First-principles data

formula	space group	case	method	remark	result	measured
trigonal Al$_{2}$NP	P3m1	pressure: 5 GPa	PBE	-	a-axis length 3.451 Å; length of lattice vector c 11.38 Å; D$_{calc}$ 2.800 g/cm^3; average nearest-neighbor distance 2.035 Å; shortest N nearest-neighbour distance 1.871 Å; d$_{max}$ from N to its first coordination shell 2.044 Å	-
tetragonal LaNO$_{4}$	I4$_{1}$/amd	-	PBE	-	a-axis length 7.089 Å; length of lattice vector c 6.039 Å; D$_{calc}$ 4.748 g/cm^3; average nearest-neighbor distance 1.572 Å	-
wurtzite MgTe	-	(0001) in-plane biaxial strain of +0.75%	PBE	-	a-axis length 4.641 Å; length of lattice vector c 7.453 Å; D$_{calc}$ 3.629 g/cm^3; average nearest-neighbor distance 2.825 Å; shortest Te nearest-neighbour distance 2.825 Å; d$_{max}$ from Te to its first coordination shell 2.827 Å	unstrained MgTe (wurtzite, P63mc): a = 4.53, c = 7.34 Å, density 3.85 g/cm³
Zn3TeO6	R3	-2.4% biaxial strain in the (0001) plane	PBEsol	-	a-axis length 5.079 Å; length of lattice vector c 14.11 Å; D$_{calc}$ 6.633 g/cm^3; average nearest-neighbor distance 1.954 Å; shortest Te nearest-neighbour distance 1.928 Å; d$_{max}$ from Te to its first coordination shell 1.957 Å	-
cubic Mn$_{3}$GaN	Pm$\bar{3}$m	-	PBEsol	-	a-axis length 3.726 Å; D$_{calc}$ 7.979 g/cm^3; average nearest-neighbor distance 2.017 Å	a = 3.903 Å (perovskite type, powder, 293 K)
trigonal InGa$_{3}$Se$_{4}$	P3m1	-1.2% axial strain in the [11$\bar{2}$0] direction	PBE+D3(BJ)	-	a-axis length 3.829 Å; length of lattice vector c 16.12 Å; D$_{calc}$ 5.231 g/cm^3; average nearest-neighbor distance 2.508 Å; shortest Ga nearest-neighbour distance 2.446 Å; d$_{max}$ from Ga to its first coordination shell 2.618 Å	-
tetragonal TiTaRu$_{2}$	P4/mmm	-	PBEsol	-	a-axis length 3.073 Å; length of lattice vector c 6.249 Å; D$_{calc}$ 12.13 g/cm^3; average nearest-neighbor distance 2.660 Å; shortest Ru nearest-neighbour distance 2.643 Å; d$_{max}$ from Ru to its first coordination shell 3.241 Å	-
orthorhombic RuCo$_{3}$Si$_{8}$	Cmmm	pressure: 10 GPa	PBE	-	a-axis length 7.495 Å; b-axis lattice constant 10.93 Å; length of lattice vector c 3.731 Å; D$_{calc}$ 5.459 g/cm^3; average nearest-neighbor distance 2.285 Å; shortest Co nearest-neighbour distance 2.246 Å	-
rhombohedral Sb	R-3m	-2% biaxial strain in the (0001) plane	PBEsol	-	a-axis length 4.238 Å; length of lattice vector c 11.29 Å; D$_{calc}$ 6.907 g/cm^3; average nearest-neighbor distance 2.916 Å; shortest Sb nearest-neighbour distance 2.916 Å; d$_{max}$ from Sb to its first coordination shell 3.276 Å	unstrained Sb (A7, R-3m): a = 4.308 Å (298 K, hexagonal axes); unstrained Sb (alpha (grey), rhombohedral, R-3m): density 6.68 g/cm³ (298 K)
Ho2CoGa3	P63/mmc	-	PBE	-	a-axis length 5.471 Å; length of lattice vector c 8.397 Å	-
tetragonal MoWO$_{5}$	I4mm	pressure: 5 GPa	PBE	-	a-axis length 5.250 Å; length of lattice vector c 8.794 Å; D$_{calc}$ 4.930 g/cm^3; average nearest-neighbor distance 1.864 Å; shortest O nearest-neighbour distance 1.825 Å; d$_{max}$ from O to its first coordination shell 1.896 Å	-
orthorhombic BaCaTi$_{2}$O$_{6}$	Imm2	-2% axial strain in the [100] direction	PBE	-	a-axis length 5.516 Å; b-axis lattice constant 7.889 Å; length of lattice vector c 5.762 Å; D$_{calc}$ 4.889 g/cm^3; average nearest-neighbor distance 2.018 Å; shortest Ti nearest-neighbour distance 1.849 Å	-
orthorhombic CuInSnO$_{4}$	Pmc2$_{1}$	-	PBEsol	-	a-axis length 3.195 Å; b-axis lattice constant 9.703 Å; length of lattice vector c 5.369 Å; D$_{calc}$ 7.204 g/cm^3; average nearest-neighbor distance 2.109 Å	-
orthorhombic Ta$_{2}$VNbO$_{10}$	Amm2	pressure: 15 GPa	PBE	-	a-axis length 6.727 Å; b-axis lattice constant 6.769 Å; length of lattice vector c 8.786 Å; D$_{calc}$ 5.526 g/cm^3; average nearest-neighbor distance 1.797 Å; shortest Ta nearest-neighbour distance 1.833 Å	-
scheelite-type ZrSiO$_{4}$	-	-	PBE	-	a-axis length 4.772 Å; length of lattice vector c 10.62 Å; D$_{calc}$ 5.035 g/cm^3; average nearest-neighbor distance 1.748 Å	a = 4.712 Å (scheelite), density 5.16 g/cm³ (reidite, scheelite type)
rhombohedral Ge$_{5}$SiC$_{2}$	R3m	(0001) in-plane biaxial strain of +1%	PBEsol	-	a-axis length 3.616 Å; length of lattice vector c 35.78 Å; D$_{calc}$ 5.106 g/cm^3; average nearest-neighbor distance 2.126 Å; shortest C nearest-neighbour distance 1.981 Å; d$_{max}$ from C to its first coordination shell 2.168 Å	-
monoclinic Ti$_{3}$TaNi$_{2}$Al$_{6}$	P2/m	-	PBEsol	-	a-axis length 7.220 Å; b-axis lattice constant 2.896 Å; length of lattice vector c 8.955 Å; D$_{calc}$ 5.727 g/cm^3; average nearest-neighbor distance 2.556 Å; interaxial angle β in the conventional cell 110.8 degrees	-
WVS2Te2	-	2D sheet	PBE	-	a-axis length 3.388 Å; b-axis lattice constant 5.900 Å; average nearest-neighbor distance 2.490 Å; thickness between the outermost atoms 3.291 Å; shortest W nearest-neighbour distance 2.391 Å; d$_{max}$ from W to its first coordination shell 2.417 Å	-
InGaAl6N8	Pm	-	PBEsol	-	a-axis length 5.498 Å; b-axis lattice constant 3.165 Å; length of lattice vector c 10.25 Å; D$_{calc}$ 4.268 g/cm^3; average nearest-neighbor distance 1.906 Å; interaxial angle β in the conventional cell 90.09 degrees	-
ZrTiSi4	Amm2	-1.2% biaxial strain in the (001) plane	PBEsol	-	a-axis length 3.564 Å; b-axis lattice constant 3.550 Å; length of lattice vector c 14.14 Å; D$_{calc}$ 4.666 g/cm^3; average nearest-neighbor distance 2.503 Å; shortest Si nearest-neighbour distance 2.384 Å	-
Ta3Re7	P3m1	-	r2SCAN	-	a-axis length 2.784 Å; length of lattice vector c 23.51 Å; D$_{calc}$ 19.44 g/cm^3; average nearest-neighbor distance 2.716 Å	-
GeSiO4	Pmn21	-	PBEsol	-	a-axis length 2.782 Å; b-axis lattice constant 8.656 Å; length of lattice vector c 4.304 Å; D$_{calc}$ 5.277 g/cm^3; average nearest-neighbor distance 1.814 Å	-
Heusler Co$_{2}$MnGa	-	-	PBE	-	a-axis length 5.716 Å; D$_{calc}$ 8.626 g/cm^3; average nearest-neighbor distance 2.475 Å; shortest Ga nearest-neighbour distance 2.475 Å; d$_{max}$ from Ga to its first coordination shell 2.475 Å	a = 5.77 Å (L21 full Heusler, 300 K, powder XRD)
trigonal ZnSiN$_{2}$	P3m1	-	PBE	-	a-axis length 3.076 Å; length of lattice vector c 5.266 Å; D$_{calc}$ 4.675 g/cm^3; average nearest-neighbor distance 1.795 Å; shortest Si nearest-neighbour distance 1.664 Å; d$_{max}$ from Si to its first coordination shell 1.664 Å	-
high quartz (SiO$_{2}$)	-	-1.5% axial strain in the [0001] direction	PBE	-	a-axis length 5.137 Å; length of lattice vector c 5.501 Å; D$_{calc}$ 2.381 g/cm^3; average nearest-neighbor distance 1.622 Å; shortest Si nearest-neighbour distance 1.622 Å; d$_{max}$ from Si to its first coordination shell 1.622 Å	unstrained SiO2 (high quartz (hexagonal, called α in source), P6222): density 2.533 g/cm³ (high-temperature form); unstrained SiO2 (β-quartz, P6222): a = 5.01, c = 5.47 Å (high-temperature phase)
orthorhombic PdNiSi$_{2}$	Pmm2	-2.25% axial strain in the [001] direction	PBEsol	-	a-axis length 3.201 Å; b-axis lattice constant 3.311 Å; length of lattice vector c 14.28 Å; D$_{calc}$ 7.283 g/cm^3; average nearest-neighbor distance 2.304 Å; shortest Pd nearest-neighbour distance 2.355 Å	-
cubic Rb$_{2}$MnF$_{6}$	Fm$\bar{3}$m	-	PBEsol	-	a-axis length 8.464 Å; D$_{calc}$ 3.723 g/cm^3; average nearest-neighbor distance 2.085 Å; shortest Mn nearest-neighbour distance 1.821 Å; d$_{max}$ from Mn to its first coordination shell 1.821 Å	a = 8.43 Å (diffraction), density 3.73 g/cm³ (cubic, K2PtCl6 type, X-ray density)
tetragonal CoAgCuAl	I$\bar{4}$m2	(001) in-plane biaxial strain of +1%	PBEsol	-	a-axis length 3.696 Å; length of lattice vector c 7.662 Å; D$_{calc}$ 8.166 g/cm^3; average nearest-neighbor distance 2.613 Å; shortest Ag nearest-neighbour distance 2.613 Å; d$_{max}$ from Ag to its first coordination shell 2.662 Å	-
B4As3Sb	Cm	-2% biaxial strain in the (001) plane	PBEsol	-	a-axis length 11.24 Å; b-axis lattice constant 3.390 Å; length of lattice vector c 6.044 Å; D$_{calc}$ 5.695 g/cm^3; average nearest-neighbor distance 2.060 Å; shortest B nearest-neighbour distance 2.026 Å	-
monoclinic MnFeNi$_{2}$	C2/m	+2% axial strain in the [100] direction	PBE	not the ground state	a-axis length 8.573 Å; b-axis lattice constant 2.507 Å; length of lattice vector c 4.322 Å; D$_{calc}$ 8.305 g/cm^3; average nearest-neighbor distance 2.494 Å; shortest Mn nearest-neighbour distance 2.498 Å	-
tetragonal Pb$_{2}$SnGe	P$\bar{4}$m2	-3% axial strain in the [110] direction	r2SCAN	-	a-axis length 4.590 Å; length of lattice vector c 6.648 Å; D$_{calc}$ 7.187 g/cm^3; average nearest-neighbor distance 2.804 Å; shortest Sn nearest-neighbour distance 2.897 Å; d$_{max}$ from Sn to its first coordination shell 2.897 Å	-
orthorhombic Li$_{3}$TaO$_{4}$	Pmn2$_{1}$	-0.5% axial strain in the [001] direction	r2SCAN	-	a-axis length 6.521 Å; b-axis lattice constant 5.616 Å; length of lattice vector c 4.867 Å; D$_{calc}$ 4.952 g/cm^3; average nearest-neighbor distance 1.892 Å; shortest Li nearest-neighbour distance 1.949 Å	-